Computed values

We ran HSE06 hybrid DFT on B<sub>2</sub>Sb<sub>4</sub>N<sub>3</sub>P<sub>3</sub> [P3m1, #156] and found that its computed band gap is 0.0 eV.
We ran GGA-PBEsol on La<sub>4</sub>RhCu<sub>3</sub> [Pmm2, #25] (remark: without LO-TO splitting) and found that its highest-frequency Γ mode without LO–TO splitting is 146 1/cm.
We ran SCAN+rVV10 on molybdenum monoboride [I4<sub>1</sub>/amd, #141] (at p = 6 GPa) and found that its mean atomic volume is 10 Å3/atom. When MoB (I41/amd) at ambient pressure is measured, the volume is 10.23 Å³/atom (diffraction).
When VMn<sub>2</sub> [Fd-3m, #227] is calculated with GGA-PBEsol, the polycrystalline Poisson's ratio ν (Hill average) is 0.353, the v<sub>L</sub> (polycrystal) is 7.068 km s⁻¹, the transverse wave speed c<sub>T</sub> in a polycrystalline solid is 3.365 km s⁻¹ and the θ<sub>D</sub> from the mean sound velocity is 500.6 K.
We ran r²SCAN-L on CrNi<sub>6</sub>Sb [P4/mmm, #123] and found that its net magnetization is 0.3 μB/atom.
We ran GGA-PBEsol on Ca<sub>2</sub>RuPdZn [Imm2, #44] and found that its DOS within ~0.2 eV of E<sub>F</sub> is 0.604 states/eV per atom.
We ran r2SCAN meta-GGA on Cu<sub>3</sub>CS<sub>4</sub> [I-42m, #121] (uniaxial strain ε = +1% along [001]) and found that its energy relative to the unstrained structure is 0.400 meV/atom and its uniaxial normal stress (compression negative) is 0.766 GPa.
We ran r2SCAN meta-GGA on a nanosheet of ordered PbSe<sub>0.5</sub>Te<sub>0.5</sub> and found that its harmonic average of the effective mass of holes over crystal directions is 0.239 m_e.
We ran TM on MnNi<sub>2</sub>In<sub>3</sub> [P4/mmm, #123] and found that its net magnetization is 0.0 μB/atom.
When AuCu<sub>2</sub>GaS<sub>4</sub> [I-42m, #121] (ε<sub>biax</sub> = -2% in the (001) plane) is calculated with r2SCAN meta-GGA, the a-axis lattice constant is 5.291 Å, the c-axis lattice parameter is 10.80 Å, the D<sub>calc</sub> is 5.735 g/cc, the average nearest-neighbour interatomic distance is 2.285 Å, the shortest Ga nearest-neighbour distance is 2.286 Å and the distance from gallium to the furthest atom in its first coordination sphere is 2.286 Å.
When Mo<sub>3</sub>Ir<sub>2</sub>Cu<sub>3</sub> [R32, #155] is calculated with r2SCAN meta-GGA, the formation energy from the elements is 0.1 eV per atom.
We ran GGA-PBEsol on In<sub>2</sub>CuAu<sub>3</sub>Sn<sub>3</sub> [P3m1, #156] and found that its mean atomic volume is 22 Å3/atom.
We ran GGA-PBEsol on Ti<sub>2</sub>CrCN<sub>2</sub> [Fmm2, #42] (at p = 4 GPa) and found that its computed band gap is 0.0 eV.
We ran HSE06+D3 on Ge<sub>2</sub>S<sub>3</sub>H<sub>2</sub> [R-3, #148] ((0001) biaxial strain, ε<sub>∥</sub> = +1.5%, ε<sub>⊥</sub> = 0) and found that its computed minimum direct band gap is 3.875 eV, its energy relative to the unstrained structure is 0.261 meV/atom and its average in-plane stress (tensile positive) is 0.212 GPa.
We ran PET-OMAD-S+D3(BJ) (machine-learned potential) on Bi<sub>7</sub>SbTe<sub>12</sub> [Pm, #6] (remark: without LO-TO splitting) and found that its highest-frequency Γ mode without LO–TO splitting is 152 1/cm.
We ran GGA-PBEsol on La2Hf2O5Se2 [I4/mmm] (+0.75% biaxial strain in the (001) plane) and found that its mean atomic volume is 18 Å3/atom.
We ran PET-OMAD-S (machine-learned potential) on TiPtPb [F-43m, #216] and found that its mean atomic volume is 20 Å3/atom.
We ran HSE06+D3 on tetradymite (Bi2Te2S) [R-3m] (+4.5% shear strain between [1-100] and [0001]) and found that its average nearest-neighbour interatomic distance is 2.999 Å, its shortest Te nearest-neighbour distance is 3.012 Å and its distance from tellurium to the furthest atom in its first coordination sphere is 3.021 Å.
We ran HSE06 hybrid DFT on MgCd<sub>6</sub>S<sub>7</sub> [R3m, #160] and found that its computed band gap is 2.3 eV.
When Cu<sub>2</sub>Ga<sub>2</sub>STe<sub>3</sub> [Pc, #7] (P1 site ordering, fraction of unlike pairs = 42%) is calculated with M08-SO, the computed band gap is 3.0 eV.
When Sb2O3 [P21/m] (at 2 GPa) is calculated with rev-vdW-DF2 (remark: doubtful), the electron effective mass m* is 0.65 m_e.
When In<sub>2</sub>TiF<sub>6</sub> [C2/m, #12] is calculated with GGA-PBEsol, the a-axis lattice constant is 6.636 Å, the length of lattice vector b is 7.482 Å, the c-axis lattice parameter is 6.629 Å, the D<sub>calc</sub> is 4.251 g/cc, the average nearest-neighbour interatomic distance is 2.018 Å and the β (conventional cell) is 111.7 degrees.
When Ru<sub>7</sub>Co [Fm-3m, #225] is calculated with HSE06 hybrid DFT, the mean atomic volume is 13 Å3/atom.
We ran v2-sregTM on Pt<sub>2</sub>CoNiGe<sub>2</sub> [P-4m2, #115] and found that its DOS within ~0.2 eV of E<sub>F</sub> is 0.438 states/eV per atom.
We ran GGA-PBEsol on α′-gallium(III) sulfide [Cc, #9] (ε<sub>biax</sub> = +1.2% in the (001) plane) and found that its mean atomic volume is 22 Å3/atom. When unstrained Ga2S3 (Cc) is measured, the volume is 21.34 Å³/atom (294 K, diffraction).
When RaMgPH [P3m1, #156] is calculated with GGA-PBEsol (remark: without LO-TO splitting), the highest-frequency Γ mode without LO–TO splitting is 941 1/cm.
When AuTaBr<sub>6</sub> [R-3, #148] (at p = 8 GPa) is calculated with HSE06 hybrid DFT, the relative volume change is -19.55 %.
We ran r2SCAN meta-GGA on K<sub>2</sub>PtC<sub>6</sub>N<sub>6</sub> [P-31m, #162] and found that its mean atomic volume is 21 Å3/atom. Experiment gives it a volume of 21.02 Å³/atom (296 K, diffraction).
When MnCuCo4Sn2 [P4/mmm] (-0.75% (001) biaxial strain) is calculated with HISS (remark: doubtful: it relaxed to a cell whose proportions differ from the given one's by over 8%), the DOS within ~0.4 eV of E<sub>F</sub> is 0.244 states/eV per atom, the spin polarization P close to the Fermi level is -17.69 %, the highest spin magnetic moment among all atomic sites is 4.179 μ_B, the energy relative to the unstrained structure is 0.869 meV/atom and the average in-plane stress (tensile positive) is -1.174 GPa.
When Mg<sub>2</sub>PbSnSe<sub>4</sub> [Pmm2, #25] is calculated with MACE-MPA-0 (machine-learned potential), the lowest Γ-point phonon frequency excluding acoustic modes (imaginary reported as negative) is -65.39 1/cm.
When Cd<sub>4</sub>IrAuIn<sub>2</sub> [P-6m2, #187] is calculated with HSE06 hybrid DFT, the mean atomic volume is 21 Å3/atom.
We ran HSEsol on Co<sub>5</sub>PbGe [P4/mmm, #123] (remark: doubtful; without LO-TO splitting) and found that its highest-frequency Γ mode without LO–TO splitting is 288 1/cm.